formula; case; theory; result; lab value
β-CoAl; -; DFT (PBE); "VRH Poisson's ratio 0.247; aggregate compressional wave velocity V_P 7.277 km/s; speed of sound (shear waves, polycrystal) 4.220 km/s; θ_D from the mean sound velocity 616.1 K"; Debye temperature 630 K (calorimetric, adiabatic low-temperature calorimetry)
spinel Sn3N4; -; DFT (PBE); "VRH Poisson's ratio 0.221; empirical-model Hv 14.14 GPa; aggregate compressional wave velocity V_P 6.111 km/s; speed of sound (shear waves, polycrystal) 3.659 km/s; θ_D from the mean sound velocity 500.4 K"; Vickers hardness 11 GPa (γ, spinel)
cubic diamond (C); -; r2SCAN meta-GGA; "VRH Poisson's ratio 0.070; empirical-model Hv 82.84 GPa; aggregate compressional wave velocity V_P 18.34 km/s; speed of sound (shear waves, polycrystal) 12.47 km/s; θ_D from the mean sound velocity 2272 K"; Poisson's ratio 0.07 (diamond, CVD), microindentation hardness 100 GPa (diamond), longitudinal speed of sound 18000 m/s (diamond, average value), transverse speed of sound 12.8 km/s (diamond), Debye temperature 1840 K (diamond, calorimetric, specific heat)
cubic AlSb; in the unit cell of GaSb; vdW-DF2; "VRH Poisson's ratio 0.205; aggregate compressional wave velocity V_P 4.375 km/s; speed of sound (shear waves, polycrystal) 2.664 km/s; θ_D from the mean sound velocity 271.1 K"; "unstrained AlSb (F-43m): Poisson's ratio 0.268 (isotropic average of measured elastic constants), longitudinal speed of sound 4.85 km/s (298 K), transverse speed of sound 2.84 km/s; unstrained AlSb (zincblende, F-43m): Debye temperature 292 K (300 K)"